Crystal; Symmetry; Method; ΔH_f [eV atom⁻¹]; experimental value
skutterudite CoAs3; -; MS2; -0.37; -
jeppeite (K2Ti6O13); C2/m, #12; r²SCAN+D4; -3.24; -
kyawthuite (BiSbO4); -; LAK; -1.52; -
YNi2B2C; I4/mmm; DFT (PBEsol); -0.56; -
cubic double perovskite Ba2YTaO6; -; revPBE; -3.01; -
GdPdBi; F-43m; vdW-DF3-opt2; -0.94; -
TlPbI3; Cmcm; revTPSS; -0.63; -
tetragonal AgInSe2; -; B3LYP; -0.59; formation enthalpy = -241.8 kJ/mol
chalcopyrite CuAlS2; -; SCAN; -0.98; -
PbVO2(SeO3)F; Pbca, #61; r²SCAN+rVV10, corrected for spin-orbit coupling; -1.85; -
KCu3S2; C2/m, #12; rVV10; -0.49; -
Ba2In2Se5; Pbca; rVV10; -1.27; -
Nd3Ga3Ge2O10S3; P-62c, #190; rev-vdW-DF2; -2.24; -
L12 YPd3; Pm-3m; PBE0; -1.05; formation enthalpy = -316 kJ/mol, or -0.8188 eV/atom (direct synthesis calorimetry)
B20 PdGa; -; r²SCAN+D4; -0.68; formation enthalpy = -143.2 kJ/mol (powder, direct synthesis calorimetry)
Heusler Ni2TiGa; Fm-3m, #225; BEEF-vdW; -0.52; formation enthalpy = -170 kJ/mol (298 K, direct reaction calorimetry)
half-Heusler DyNiSb; -; PBE+D3; -0.95; -
γ′-Fe4N; Pm-3m; DFT (PBE); -0.03; formation enthalpy = -2.5 kcal/mol (298 K)
Rb3Ti3O(PO4)3(P2O7); Pca21, #29; r²SCAN0; -2.83; -
CoS2; Pa-3; hybrid DFT (HSE06); -0.49; formation enthalpy = -142 kJ/mol
Heusler Co2VGa; -; hybrid DFT (HSE06); -0.30; formation enthalpy = -113 kJ/mol (at 298 K, by direct synthesis calorimetry)
Ti4Ni2O; Fd-3m, #227; hybrid DFT (HSE06); -1.10; -
LaVO4; P21/c; LAK; -3.33; -
FeB-type MnB; Pnma; AM05; -0.57; formation enthalpy = -75.31 kJ/mol (298 K)